Simulation summary

Within EAM (force field), MgZrNi4 in F-43m is found to have a bulk modulus K of 144 GPa. Ir3Rh3Sn2 in R-3m (1 + 1 superlattice) was studied in DFT (LDA) (remark: doubtful: it includes the strain energy of another functional's geometry), where its heat of formation equals -0.08 eV/atom. tetragonal FPbSbZn in P4/nmm was studied in optPBE-vdW, where its near-Fermi-level density of states (DOS, window half-width ≈ 0.4 eV) equals 0.173 states/eV per atom. In the lab, CV (Fm-3m) shows a volume of 9.14 Å³/atom (diffraction). Within HISS, rock-salt CV is found to have an average volume per atom of 8.5 Å³/atom.